Calculated properties

## Mg<sub>4</sub>Pd<sub>6</sub>BiSb in C2/m, monoclinic
GAM results
volume: 17.9 Å³/atom

## Ti<sub>3</sub>Rh<sub>4</sub>Pd in P4/mmm, tetragonal
PET-OMat-S (machine-learned potential) results
volume: 14.9 Å³/atom

## Pd<sub>8</sub>AgZn<sub>2</sub> in C2/m, monoclinic
r2SCAN results
volume: 14.8 Å³/atom

## PuRh<sub>3</sub> in Pm-3m, cubic
r2SCAN results
volume: 15.6 Å³/atom
measured: volume 16.51 Å³/atom (diffraction)

## PbSn<sub>4</sub>SeTe<sub>4</sub> in I4/mmm, tetragonal
PBEsol results
volume: 30.5 Å³/atom

## Zr<sub>4</sub>Ir<sub>4</sub>Si<sub>3</sub>Ge in Pm, monoclinic
SevenNet-0 (machine-learned potential) results
volume: 16.6 Å³/atom

## Mg<sub>2</sub>ZnAl<sub>3</sub>Sb<sub>3</sub>Te<sub>3</sub> in Cm, monoclinic
PBEsol results
volume: 30.4 Å³/atom

## V<sub>2</sub>WSi<sub>5</sub>Ge in C2, monoclinic
PBEsol results
volume: 13.1 Å³/atom

## ScRu<sub>2</sub>CP in Cmcm, orthorhombic
PET-OMat-S (machine-learned potential) results
volume: 13.9 Å³/atom

## YSiTe3 in P-31m
HSE06+D3 results
volume: 33.7 Å³/atom

## Cs<sub>3</sub>InBr<sub>4</sub> in I4/mmm, tetragonal
PBEsol results
volume: 43.5 Å³/atom

## Co2Al in I4/mcm
MACE-MPA-0 (machine-learned potential) results
volume: 12.1 Å³/atom